| Compound | Symmetry | System | measured | Theory | Remark | Result |
|---|---|---|---|---|---|---|
| BaSrTi2O6 | P4mm | +1.5% biaxial strain in the (001) plane | - | DFT-PBEsol | - | strain normal to the (001) plane -1.431 % |
| TaWTe4 | P-6m2, #187 | - | - | DFT-PBEsol | - | density of states within about 0.2 eV of the Fermi level 0.536 states/eV per atom |
| Cs2TiCl6 | Fm-3m | - | - | DFT-PBE | - | lowest optical phonon at the zone centre (negative if imaginary) 42.44 cm⁻¹; mean electronic relative permittivity 2.969; long-wavelength refractive index (mean over directions) 1.723; birefringence (extraordinary less ordinary index) 0.000 |
| SnSiO4 | Pmma | at 1.5 GPa | - | DFT-r2SCAN | - | longest distance from O to its first shell of neighbours 1.884 Å; change in volume -1.277 % |
| Ta2NbN3 | P-3m1, #164 | - | - | PET-OMat-S (machine-learned potential) | - | bulk modulus 317 GPa |
| In3AlO6 | Cm, #8 | - | - | DFT (LDA) | doubtful: it includes the strain energy of another functional's geometry | energy of formation -2.1 eV per atom |
| Ga5P4As | R3m, #160 | - | - | MACE-MPA-0+D3(BJ) (machine-learned potential) | - | bulk modulus 83 GPa |
| WMoN2 | Imm2 | +1% uniaxial strain along [100], other dimensions held | - | DFT-PBEsol | - | energy relative to the unstrained cell 1.853 meV/atom; uniaxial stress, positive in tension 6.293 GPa |
| zinc-blende SiGe | F-43m, #216 | - | - | DFT-PBE | - | density 3.809 g/cm³; mean distance to the nearest neighbour 2.425 Å; lattice constant a 5.600 Å; mean distance from the Si site to its 4 nearest neighbours 2.425 Å |
| Zr2TiSiO8 | I-4m2, #119 | - | - | B3LYP | - | theoretical smallest direct gap 5.450 eV |
| ScInGa2O6 | P3m1 | at 4 GPa | - | DFT-PBEsol | - | lowest optical phonon at the zone centre (negative if imaginary) 79.59 cm⁻¹; mean electronic relative permittivity 4.589; long-wavelength refractive index (mean over directions) 2.142; birefringence (extraordinary less ordinary index) -0.031 |
| KLaZrTiO6 | P2/m, #10 | - | - | DFT-r2SCAN | doubtful | hole mass (harmonic mean over directions) 1.422 m_e |
| cubic perovskite lanthanum titanium trioxide | - | biaxially strained by -1.2% in the (001) plane | unstrained LaTiO3 (Pm-3m): volume 12.05 Å³/atom (diffraction) | DFT-PBEsol | - | volume 12 Å³ per atom |
| AlCdInO4 | R3m, #160 | - | - | MACE-MPA-0+D3(BJ) (machine-learned potential) | - | elastic constant C44 24.24 GPa; Poisson's ratio (Hill average) 0.381; longitudinal speed of sound in a polycrystal 5.779 km/s; transverse speed of sound in a polycrystal 2.534 km/s; elastic Debye temperature 367.6 K |
| ZnSnO3 | C2/m | - | - | MACE-MPA-0 (machine-learned potential) | - | lowest optical phonon at the zone centre (negative if imaginary) 71.80 cm⁻¹ |
| GeHfO4 | P21/c | - | - | DFT-r2SCAN | without LO-TO splitting | top optical phonon 813 cm⁻¹ |
| W4Se7Te | Cm, #8 | - | - | PBE+D3(BJ) | - | volume 20 Å³ per atom |
| niobium phosphide | I41md, #109 | biaxially strained by +0.5% in the (100) plane | - | PET-MAD-S 1.6 (machine-learned potential) | - | energy relative to the unstrained cell 0.718 meV/atom; mean in-plane stress, positive in tension 1.417 GPa |
| PdNiSi2 | Pmc21, #26 | -1.6% strain applied along the [100] axis | - | DFT-PBEsol | - | density of states within about 0.2 eV of the Fermi level 0.283 states/eV per atom; uniaxial stress, positive in tension -1.483 GPa |
| HfZr2Nb2N5 | R3m, #160 | P = 8 GPa | - | PET-OMAD-S (machine-learned potential) | - | volume 11 Å³ per atom |
| germanium monosulfide | F-43m, #216 | - | - | DFT (LDA) | doubtful: it includes the strain energy of another functional's geometry | energy relative to the Cmcm structure 383.0 meV/atom |
| Cu3Ga | Pm-3m, #221 | with the lattice vectors of Ni3Ga | - | DFT-PBEsol | without LO-TO splitting | top optical phonon 287 cm⁻¹ |
| beta-silicon carbide | - | -2.4% strain applied along the [001] axis | unstrained SiC (cubic, F-43m): smallest direct gap 6.0 eV (300 K) | GLLB-SC | - | theoretical smallest direct gap 5.466 eV |
| NiRh2F8 | P21/c, #14 | - | - | PBE+U | - | largest spin moment on one atom 1.840 μB |